When TaBeB (P63/mmc) is calculated with r²SCAN, the net moment is 0.00 μB/atom.
We ran r²SCAN on a (311) slab of cubic Th₂NiRu (Fm3̄m, cubic) (nonmagnetic calculation) and found that its surface energy is 0.97 J/m2.
In the lab, Sr2CaMoO6 (P21/c) shows an optical gap of 2.7 eV (at room temperature, from the onset of optical absorption). When Sr2CaMoO6 (P21/c) is calculated with DD-r2SCANH with spin-orbit coupling, the theoretical band gap is 4.64 eV.
When tetragonal BeCdGe₂As₄ (I4̄, tetragonal) is calculated with HSE06, the theoretical least direct gap is 1.11 eV and the theoretical band gap with spin-orbit coupling is 0.90 eV.
We ran PBEsol on rhombohedral Ca₃TeO₆ (R3̄, rhombohedral) and found that its energy of formation is -2.45 eV/atom.
When hexagonal Mn₃N (P6₃22, hexagonal) is calculated with optB86b-vdW, the volume is 9.9 Å³/atom.
When hexagonal Nb₃AlC₂ (P6₃/mmc, hexagonal) is calculated with LDA, the net moment is 0.00 μB/atom.
Measurements on SrCo2(AsO4)2 (P-1) find a volume of 12.70 Å³/atom (diffraction). When SrCo2(AsO4)2 (P-1) is calculated with r2SCAN+U, the volume is 12.8 Å³/atom.
When Ba2SiO4 (Pnma) is calculated with r²SCAN, the bulk modulus is 65 GPa.
We ran r²SCAN on a (100) slab of cubic Ag₃TaTe₄ (P4̄3m, cubic) and found that its surface energy is 0.29 J/m2.
When trigonal Ba₁₇Ca₉LaO₂₇ (P3m1, trigonal) is calculated with PBE0, the net moment is 0.00 μB/atom.
When the (001) surface of Zr3B4 (Immm) is calculated with BEEF-vdW, on RPBE's structures, the adsorption energy of CO by BEEF-vdW is -3.21 eV.
When cubic CaMg₂₆Se₂₇ (Fm3̄m, cubic) is calculated with r2SCANh, the theoretical band gap is 3.09 eV.
We ran r²SCAN on Ba3MgO (Pm-3m) and found that its net moment is 0.00 μB/atom.
We ran r2SCAN+rVV10 on rhombohedral Ca₂NCl (R3̄m, rhombohedral) and found that its volume is 18.7 Å³/atom.
When trigonal Pt₂SnSe₃ (P3̄m1, trigonal) is calculated with r2SCAN+rVV10, the net moment is 0.00 μB/atom.
When trigonal V₂Fe₇ (P3̄m1, trigonal) is calculated with r²SCAN, the energy of formation is -0.11 eV/atom.
When a (111̄) slab of monoclinic Ba₃La₄O₉ (Cc, monoclinic) is calculated with r²SCAN, the surface energy is 0.78 J/m2.
When Ca2SnO4 (Pbam) is measured, the volume is 13.02 Å³/atom (diffraction). We ran r²SCAN on orthorhombic Ca₂SnO₄ (Pbca, orthorhombic) and found that its volume is 13.5 Å³/atom.
When orthorhombic ZrAsTe (Immm, orthorhombic) is calculated with HSE06, the energy of formation is -1.04 eV/atom.
We ran PBEsol on a (110) slab of orthorhombic Ba₃Sn₅ (Cmcm, orthorhombic) and found that its work function is 3.00 eV.
We ran HSE06 on thoreaulite (SnTa₂O₆) and found that its theoretical least direct gap is 3.14 eV, its density is 8.18 g/cm³ and its energy above competing phases is -17 meV/atom.
When orthorhombic Y₃Mg₂Ru (Cmmm, orthorhombic) is calculated with r²SCAN, the shear modulus is 29 GPa and the Young's modulus is 73 GPa.
When a (310) slab of tetragonal Zr₂MoSi₂ (P4/mbm, tetragonal) is calculated with r²SCAN, the work function is 4.22 eV.
When trigonal K₇NaCa₈Bi₈Cl₄₈ (P3̄, trigonal) is calculated with HSEsol, the theoretical band gap is 5.13 eV.
When the (110) surface of RbTlSe3 (Cmc21) is calculated with r²SCAN, the surface energy is 0.20 J/m2.
When tetragonal Pd₂Ag₂Al (I4/mmm, tetragonal) is calculated with PBEsol, the density is 10.00 g/cm³, the energy above competing phases is 15 meV/atom and the states at Fermi level is 0.25 per eV per atom.
We ran r2SCAN+U on hexagonal Cr₅N₆ (P6₃/mcm, hexagonal) and found that its volume is 9.0 Å³/atom.
When a (001) slab of triclinic Mn₄Fe₃In₂ (P1̄, triclinic) is calculated with r²SCAN, the surface energy is 1.50 J/m2.
When a (100) slab of orthorhombic ScCoAl (Amm2, orthorhombic) is calculated with RPBE, the adsorption energy of whole N2 in RPBE is -1.24 eV.
When α-Na₂UO₄ is calculated with r²SCAN, the shear modulus is 37 GPa and the Young's modulus is 93 GPa.
When cubic Be₂₆PdSe₂₇ (F4̄3m, cubic) is calculated with r²SCAN, the energy of formation is -0.88 eV/atom.